Simulation summary

## Cd<sub>5</sub>HgSe<sub>6</sub> (P-3m1), 2 GPa
HSE results
calculated bandgap: 0.00 eV

## monoclinic lithium zirconate (C2/c), biaxial ε<sub>∥</sub> = -3%, (001) plane
rigid-ion Morse (force field) results
E(ε) − E(0): 13.20 meV/atom
⟨σ<sub>∥</sub>⟩ (tension positive): -7.436 GPa

## Nb<sub>2</sub>CSn MAX phase (P6<sub>3</sub>/mmc)
GGA-PBE results
V/N: 16.0 Å3/atom

## PdNi<sub>3</sub>Ag<sub>2</sub>Sn<sub>2</sub> (Pm)
GGA-PBE results
lattice parameter a: 4.686 Å
b lattice parameter: 4.478 Å
c lattice constant: 5.946 Å
calculated density: 9.791 g/cc
nearest-neighbor distance averaged over all atoms: 2.680 Å
β angle of the conventional unit cell: 90.39 °

## Ta<sub>2</sub>Ag (P-3m1), constrained to the Mo<sub>2</sub>Ag lattice
GGA-PBE results
density of electronic states g(E) within roughly 0.2 eV on either side of the Fermi level: 0.979 states/eV per atom
average Fermi velocity: 3.713 10⁵ m/s
unscreened plasma energy averaged over polarisation directions: 6.131 eV
unscreened plasma energy in the basal plane: 4.869 eV
c-axis Drude plasma frequency: 8.083 eV
direction-averaged ρλ: 7.216 10⁻¹⁶ Ω m²

## FeTaS<sub>4</sub> (P-6m2), 0.5 GPa
rev-vdW-DF2 results
V/N: 17.5 Å3/atom

## AgCu<sub>2</sub>Sn (Amm2)
PET-MAD-S 1.6 (machine-learned potential) results
V/N: 15.8 Å3/atom

## FeCu<sub>2</sub>PtNi<sub>4</sub> (P4mm)
MACE-MPA-0 (machine-learned potential) results
elastic tensor component C<sub>44</sub>: 108.3 GPa
Poisson's ratio (Hill): 0.323
isotropic aggregate V<sub>P</sub>: 5.237 km s⁻¹
polycrystalline transverse sound velocity: 2.681 km s⁻¹
θ<sub>D</sub> from elastic constants: 390.3 K

## TaNbP<sub>2</sub> (Pmm2), +1% axial strain along [100] at fixed cross-section
GGA-PBE results
calculated bandgap: 0.00 eV

## Ag4In4Se7S (R3m)
SevenNet-l3i5 (machine-learned potential) results
minimum optical phonon frequency ω<sub>min</sub> at the Γ point (imaginary modes negative): 22.92 cm-1

## Ga<sub>3</sub>AlN<sub>4</sub> (Pm), biaxial ε<sub>∥</sub> = +1%, (001) plane
GGA-PBEsol results
V/N: 11.3 Å3/atom

## BiSbSeTe<sub>2</sub> (C2/m), ordered C2/m structure with 56% unlike-atom pairs
PBE+D3(BJ) results
V/N: 30.6 Å3/atom

## Se (selenium) (P3<sub>1</sub>21), biaxial ε<sub>∥</sub> = -1.5%, (0001) plane
HSE results
calculated direct band gap: 1.011 eV
experiment: unstrained Se (P3221): smallest direct gap = 1.95 eV (at an unstated temperature)

## TaSbO<sub>5</sub> (Pm)
GGA-PBE results
electron effective mass: 0.47 m₀

## Pd7Cu3 (C2)
GGA-PBE results
density of electronic states g(E) within roughly 0.2 eV on either side of the Fermi level: 1.282 states/eV per atom

## Li<sub>2</sub>CdSnGa<sub>2</sub> (R3m)
GGA-PBE results
minimum optical phonon frequency ω<sub>min</sub> at the Γ point (imaginary modes negative): 70.68 cm-1

## In2SeS, sheet
GGA-PBE results
remark: doubtful
CBM depth below vacuum: 4.76 eV

## BiVS2Se2 (P3m1)
PBE+D3(BJ) results
density of electronic states g(E) within roughly 0.2 eV on either side of the Fermi level: 0.548 states/eV per atom
degree of spin polarisation around E<sub>F</sub>: -27.52 %
highest spin magnetic moment among all atomic sites: 0.782 Bohr magnetons

## TaNbO<sub>4</sub> (Cmmm)
GGA-PBE results
remark: without LO-TO splitting
highest Γ-point phonon frequency: 612 cm-1

## VRh3 (Pm-3m)
LAK results
density of electronic states g(E) within roughly 0.2 eV on either side of the Fermi level: 0.529 states/eV per atom
average Fermi velocity: 5.237 10⁵ m/s

## GeSi<sub>2</sub> (Cm), 6 GPa
GGA-PBE results
calculated direct band gap: 0.461 eV

## Ni (nickel)
GGA-PBEsol results
net magnetic moment μ: 0.59 Bohr magnetons per atom
experiment: saturation moment per atom = 0.6 μB (fcc)

## Sr<sub>2</sub>H<sub>3</sub>I (P-3m1), uniaxially strained by -2% along [1-100]
LDA results
remark: doubtful
electron effective mass: 0.60 m₀

## Hf<sub>2</sub>Cd (I4/mmm), constrained to the Ti<sub>2</sub>Cd lattice
GGA-PBE results
ab-plane ρ × λ: 10.29 10⁻¹⁶ Ω m²
ρλ figure of merit for c-axis transport: 16.77 10⁻¹⁶ Ω m²

## Pb<sub>2</sub>SSe (P4/mmm)
SCAN results
V/N: 27.8 Å3/atom

## WMoS<sub>4</sub> (R3m), +2.25% (0001) biaxial strain, out-of-plane dimension fixed
PBE+D3(BJ) results
hole effective mass (harmonic mean over directions): 0.605 m₀
E(ε) − E(0): 15.13 meV/atom
⟨σ<sub>∥</sub>⟩ (tension positive): 6.178 GPa

## fcc rhenium
r²SCAN+rVV10 results
density of electronic states g(E) within roughly 0.2 eV on either side of the Fermi level: 0.791 states/eV per atom
average Fermi velocity: 7.647 10⁵ m/s

## CdMg<sub>4</sub>S<sub>5</sub> (R3m)
PET-OMAD-S (machine-learned potential) results
E<sub>form</sub>: -1.26 eV atom⁻¹

## W<sub>2</sub>MnSi (Fm-3m)
MACE-MPA-0 (machine-learned potential) results
remark: not the ground state
V/N: 13.7 Å3/atom

## Si<sub>5</sub>C<sub>3</sub>Ge<sub>2</sub> (R3m)
LDA results
V/N: 13.4 Å3/atom

## BaHfNi<sub>4</sub>Al<sub>6</sub> (P6/mmm), uniaxially strained by -3% along [1-100]
GGA-PBEsol results
mean lateral strain ε<sub>lat</sub>: 0.911 %

## SnBiSbTe<sub>4</sub>, sheet
GGA-PBEsol results
VBM depth below vacuum: 5.00 eV